Computed values

When SrAg2GeS4 in Pmn21 (+3% biaxial strain in the (100) plane) is calculated with DFT-r2SCAN, the calculated lowest direct band-gap energy E_dir is 1.953 eV.
We ran LAK on monoclinic CsAgAu2Se2 in #12 (ε_biax = +1.6% in the (001) plane) and found that its calculated lowest direct band-gap energy E_dir is 2.428 eV.
We ran r²SCAN0 on trigonal Sn3Br2I4 in #164 (under 2 GPa pressure) and found that its calculated lowest direct band-gap energy E_dir is 2.824 eV.
In experiments on Ba2OTe (P4/nmm), the optical gap is 2.93 eV (for light polarised perpendicular to c, at an unstated temperature, by optical absorption, on a thin flake of a single crystal). We ran DFT-HSE06 on Ba2OTe in P4/nmm and found that its calculated lowest direct band-gap energy E_dir is 2.658 eV and its median optical transition energy is 6.414 eV.